Q: What does WC give for the (010) surface plane of CsHO (Pnma) (8.6 Å film)?
A: The ionization energy is 3.11 eV.

Q: What does r2SCAN meta-GGA give for a two-dimensional structure of aluminum selenide (Al$_{2}$Se$_{5}$) (C2/m) (2 layers)?
A: The ionization energy is 5.56 eV.

Q: What does HSE12s give for PdNi3GeSi3 (R3) (remark: doubtful: the average over energy may be far from the value at the Fermi level itself, and can even change the other way)?
A: The electronic density of states near the Fermi level (within about 0.4 eV) is 0.271 states/eV per atom.

Task: estimate the HSE06 hybrid DFT result for the (100) surface of Cs2SbOF5 (I4mm) (12.6 Å film).
Answer: ionization energy 7.12 eV

Task: estimate the r2SCAN meta-GGA result for a substitutional Zr impurity at the Hf site (ZrHf) in scandium hafnium nitride (Sc$_{4}$HfN$_{4}$) (I4/m) (1 in 4).
Answer: electronic density of states near the Fermi level (within about 0.4 eV) 0.323 states/eV per atom

Q: What does DFT (PBEsol) give for the (11$\bar{2}$0) surface plane of gallium aluminum selenide (GaAlSe$_{3}$) (R3c) (9.7 Å film) (remark: doubtful: the cells may differ in a second way, such as a distortion that only some of them made, so their differences needn't come from the stated change)?
A: The calculated VBM–CBM gap is 1.42 eV.

Q: What does DFT (PBEsol) give for the (100) surface plane of BrCl$_{2}$RbSr (P4/mbm) (3.8 Å film)?
A: The calculated smallest direct gap is 3.975 eV.

Task: estimate the DFT-LDA result for AlIn$_{3}$N$_{3}$P (Cm).
Answer: calculated smallest direct gap 0.272 eV

Task: estimate the DFT (PBEsol) result for the (100) surface of ZrPdSn (Pnma) (13.0 Å film).
Answer: surface energy per unit area 1.64 J/m^2

Q: What does rev-vdW-DF2 give for Bi$_{3}$SbSeTe$_{5}$ (Pm)?
A: The formation energy from the elements is -0.23 eV/atom.

Task: estimate the DFT (PBEsol) result for the (010) surface plane of Sr$_{2}$MgPt$_{2}$Sn$_{3}$ intermetallic (Cm) (11.1 Å film).
Answer: surface energy per unit area 0.99 J/m^2

Task: estimate the DFT-LDA result for the (010) surface plane of AsSbSnZn (Cc) (4.3 Å film).
Answer: electron affinity χ 4.32 eV

Q: What does DFT-LDA give for the (001) surface plane of potassium palladium telluride (K$_{2}$Pd$_{3}$Te$_{4}$) (Fmmm) (20.2 Å film) (remark: doubtful: it includes the strain energy of another functional's geometry)?
A: The surface energy per unit area is 0.12 J/m^2.

Q: What does HISS give for a slab cut parallel to the (100) plane of strontium palladium antimonide (SrPd$_{2}$Sb$_{2}$) (about 14 Å thick)?
A: The work function Φ is 4.26 eV.

Task: estimate the DD-r²SCANH result for a substitutional In impurity at the Cu site (InCu) in β-CCuNS (R3m) (1 in 8).
Answer: calculated largest spacing between adjacent energy levels near the Fermi level 4.195 eV and calculated occupied-unoccupied gap 4.195 eV
In experiments on undoped CCuNS (beta, hexagonal (rhombohedral), R3m), the band gap is 3.6 eV (powder, UV-visible absorption).

Task: estimate the r2SCAN meta-GGA result for the (110) surface of CaNbO4 (P-1) (7.5 Å film).
Answer: ionization energy 6.13 eV

Task: estimate the WC result for Sc$_{3}$Cu$_{2}$Al intermetallic (P4/mmm) (remark: doubtful: it includes the strain energy of another functional's geometry).
Answer: formation energy from the elements -0.33 eV/atom

Task: estimate the DFT (PBEsol) result for Cr substituting for Ta in TaMoSi2C4 (P3m1) (1 in 4).
Answer: lattice parameter along the a axis 3.117 Å, c 10.91 Å, ⟨d⟩ from the doped site to its 4 NNs 1.904 Å and volume change per atom -1.994 %

Q: What does mBEEF give for the (10$\bar{1}$0) surface plane of Fe$_{7}$GaAl$_{4}$ intermetallic (P$\bar{3}$m1) (3.5 Å film)?
A: The work function Φ is 4.44 eV.

Q: What does MS-PBEl give for a neutral Hf vacancy (next to 3 Se and 3 Te) in a sheet of Hf2TiSe4Te2 (27-atom cell)?
A: The electronic density of states near the Fermi level (within about 0.4 eV) is 0.193 states/eV per atom.

Q: What does DFT (PBEsol) give for neutral antisite Pd on the Cl sublattice (PdCl) in a sheet of palladium chloride (PdCl$_{2}$) (36-atom cell)?
A: The total magnetic moment per cell is 1 μ_B and the maximum site-projected spin moment is 0.301 μ_B.

Q: What does r2SCAN meta-GGA give for a neutral P vacancy (next to 2 Sc and 4 Y) in Y4ScP5 (I4/m) (30-atom cell)?
A: The average outward breathing displacement of the defect's nearest neighbours is 0.090 Å and the displacement d$_{max}$ of the most displaced host atom is 0.200 Å.

Q: What does DFT (PBEsol) give for the (010) surface plane of Cr$_{4}$Ni intermetallic (Fmmm) (7.7 Å film)?
A: The electronic density of states near the Fermi level (within about 0.2 eV) is 1.156 states/eV per atom.

Q: What does HISS give for a slab cut parallel to the (101) plane of Nb$_{5}$Ga$_{3}$ intermetallic (about 11 Å thick, with W for the outermost Nb)?
A: The calculated VBM–CBM gap is 0.00 eV.